Simulation summary

| Formula | Symmetry | System | Method | Remark | Result | measured |
|---|---|---|---|---|---|---|
| monoclinic InGaAl4Sb4As2 | Cm | - | r2SCAN meta-GGA | - | calculated band gap 0.44 eV | - |
| chalcostibite copper antimony disulfide | - | point defect Pd_Sb, 1 out of 8 | r²SCAN+SOC | - | calculated widest gap near the Fermi level 0.376 eV; calculated gap between filled and empty levels 0.000 eV | CuSbS2 (Pnma): optical gap = 1.4 eV (taken as an indirect edge, at an unstated temperature, by diffuse reflectance, on a powder) |
| tetragonal HfZrO4 (HZO) | P4/nbm | - | B3PW91 | doubtful: it includes the strain energy of another functional's geometry | energy of mixing from ZrO2 and HfO2 in the P4/nbm structure 4.070 meV/atom | - |
| tetragonal Ta2Pt | I4/mcm | point defect Hf_Ta, 1 out of 16 | v2-sregTM | - | density of states within about 0.4 eV of the Fermi level 0.764 states/eV per atom | - |